Computed values

crystal, space group, case, functional, remark, result, measured
Fe3Al, I4/mmm, "(100) surface, 10.0 Å film", r2SCAN, -, workfunction 4.80 eV, -
Al3Ta2, -, "film, in (100) orientation,, thickness of about 9 Å, with substitution of the outermost Al by Ge", r2SCAN, -, electronic density of states near the Fermi level (within about 0.2 eV) 0.439 states/eV per atom, -
MnSe3V, "Pm, monoclinic", "neutral vacant Se site (Va_Se) (next to 3 V), 30-atom supercell, referenced to the pure elements", PET-OMat-S (machine-learned potential), doubtful: it includes the strain energy of another functional's geometry, E_form 1.96 eV, -
MgPdPtZr, "F-43m, cubic", -, r²SCAN+rVV10, -, electronic density of states near the Fermi level (within about 0.4 eV) 0.562 states/eV per atom, -
MgNi9Y2, "R3m, rhombohedral", -, PBEsol+DMFT, -, maximum long-time d-shell magnetic moment in the paramagnetic phase 0.169 μ_B; largest unscreened (instantaneous) d-shell local moment 1.013 μ_B; mass enhancement factor 1.688, -
ZrPt3Se5Te3, P3m1, "neutral Se vacancy (site 3 of 5), 36-atom cell", HSEsol, -, electronic density of states near the Fermi level (within about 0.4 eV) 0.251 states/eV per atom, -
CTi2, "Fd-3m, cubic", "Y at the Ti position (Y_Ti), with 3.12% yttrium", N12, -, electronic density of states near the Fermi level (within about 0.4 eV) 0.580 states/eV per atom, -
Al5Ni2Ta, "I4/mmm, tetragonal", "(100) surface plane, film thickness 9.8 Å", LDA, -, workfunction 4.45 eV, -
Cd2HgMgS4, "Pm, monoclinic", "neutral vacant Hg site (Va_Hg), 32 atoms per supercell", r2SCAN, -, mean outward relaxation of the nearest neighbours around the defect -0.038 Å; maximum change in position of a host atom 0.138 Å, -
F3Ge3O4P, "P1, triclinic", "neutral F self-interstitial (F_i), 33-atom supercell, referenced to the pure elements", WC, doubtful: it includes the strain energy of another functional's geometry, E_form -1.79 eV, -
Ge2PdPt7Si6, "Pm, monoclinic", "neutral vacant Pt site (Va_Pt) (site 3 of 7), 32 atoms per supercell", optB88-vdW, -, electronic density of states near the Fermi level (within about 0.4 eV) 0.255 states/eV per atom, -
PtRu, "P4/nmm, tetragonal", -, MACE-MPA-0 (machine-learned potential), -, formation enthalpy -0.04 eV atom⁻¹, -
CuS4SbSn, "Imma, orthorhombic", "Hg at the Sb position (Hg_Sb), sublattice concentration 1/4", PET-MAD-S 1.6 (machine-learned potential), -, substitution energy 0.28 eV, -
Ca2MgSe3, "Immm, orthorhombic", -, LDA, doubtful: it includes the strain energy of another functional's geometry, formation enthalpy -1.79 eV atom⁻¹, -
BiSc5Te4, "Immm, orthorhombic", -, r²SCAN-L, -, electronic density of states near the Fermi level (within about 0.4 eV) 0.791 states/eV per atom, -
NTeTi3, "Cmcm, orthorhombic", "W at the Ti position (W_Ti) (site 2 of 2), sublattice concentration 1/18", PBEsol, -, substitution energy 2.19 eV, -
AgScTe2, "P-42_1m, tetragonal", "(100) surface plane, film thickness 13.4 Å", r²SCAN+SOC, doubtful: it includes the strain energy of another functional's geometry, E_surf 0.41 J m⁻², -
As2Ga3P, "C222_1, orthorhombic", "neutral P on the As site (P_As) (site 2 of 2), 24 atoms per supercell", r2SCAN, -, mean outward relaxation of the nearest neighbours around the defect -0.056 Å; maximum change in position of a host atom 0.059 Å, -
Ge4Hf2Mo3, "P2_1/c, monoclinic", "(010) surface plane, film thickness 10.2 Å", HSE06, -, theoretical energy band gap 0.00 eV, -
LaRhSn3, I4mm, "(100) surface, 4.7 Å film", HSE06, doubtful, electronic density of states near the Fermi level (within about 0.2 eV) 0.647 states/eV per atom, -
HfSnS2Te2, Imma, "Bi substituting for Te, 1 in 8", PBEsol, -, substitution energy 0.83 eV, -
S2Th, "Fm-3m, cubic", -, r2SCAN, -, mean atomic volume 24.8 Å³/atom, S2Th (Pnma): volume 22.25 Å³/atom (diffraction)
Al3Ir2PdZr3, "P-62m, hexagonal", "(10-10) surface plane, film thickness 12.3 Å", HSE06, -, workfunction 3.97 eV, -
Ag4BaMg2Zn, "R-3m, rhombohedral", "(11-20) surface plane, film thickness 11.5 Å", PET-OMAD-S (machine-learned potential), -, E_surf 0.69 J m⁻², -